* CsVTeSe2 (P-1): MACE-MPA-0 (machine-learned potential) G_Hill 4.18 GPa, E_Hill 11.11 GPa, maximum zone-centre vibrational frequency of the computational cell 280.8 cm-1, Poisson's ratio (Voigt–Reuss–Hill average) 0.329, longitudinal sound velocity v_l (polycrystalline) 1.937 km s⁻¹, transverse wave speed c_T in a polycrystalline solid 0.977 km s⁻¹
* HfNbV4 (F-43m): MACE-MPA-0 (machine-learned potential) bulk elastic modulus 161 GPa
* LaPtTe (P-6m2): PBEsol lowest zone-center optical phonon frequency (negative if imaginary) -28.59 cm-1
* RbPtO6Cl (P312), +1% uniaxial strain along [0001]: HSE06 theoretical smallest direct gap 3.427 eV
* ScMnNi4 (F-43m): MACE-MPA-0 (machine-learned potential) (remark: without LO-TO splitting) highest optical phonon frequency at Γ 341 cm-1
* CsIO3 (Pmn21): GW (G0W0@r²SCAN) theoretical band gap 4.5 eV [experimental value: CsIO3 (R3m): band gap = 4.2 eV (powder)]
* HfV3P2 (I4mm): PBEsol average volume per atom 14 Å3/atom
* K3HF2 (P-3m1): PBEsol average volume per atom 20 Å3/atom
* In3NAs2 (P3m1): PBEsol average volume per atom 24 Å3/atom
* Hg3Zn2Te5 (I-4m2): PET-OMAD-S+D3(BJ) (machine-learned potential) bulk elastic modulus 50 GPa
* GaNbO4 (I-4): HSE06 average volume per atom 25 Å3/atom [experimental value: GaNbO4 (C2): volume = 12.59 Å³/atom (diffraction)]
* Ca2InGaP2 (P4mm), at 3 GPa: HISS lowest zone-center optical phonon frequency (negative if imaginary) 62.37 cm-1
* FrLuSe2 (R-3m): r2SCAN lowest zone-center optical phonon frequency (negative if imaginary) 43.81 cm-1, direction-averaged optical dielectric constant 5.297, directionally averaged long-wavelength refractive index 2.301, optical anisotropy Δn (n_e − n_o) -0.118
* TiNiCuSi2 (I-4m2): PBEsol bulk elastic modulus 170 GPa
* BiN2F5 (Immm): r²SCAN+D3(BJ) (remark: doubtful: the differences between the cells may be largely numerical noise or rounding; without LO-TO splitting) highest optical phonon frequency at Γ 2420 cm-1
* In2Ga2STe3 (P3m1): PET-OMAD-S (machine-learned potential) (remark: doubtful: it includes the strain energy of another functional's geometry) enthalpy of formation -0.3 eV/atom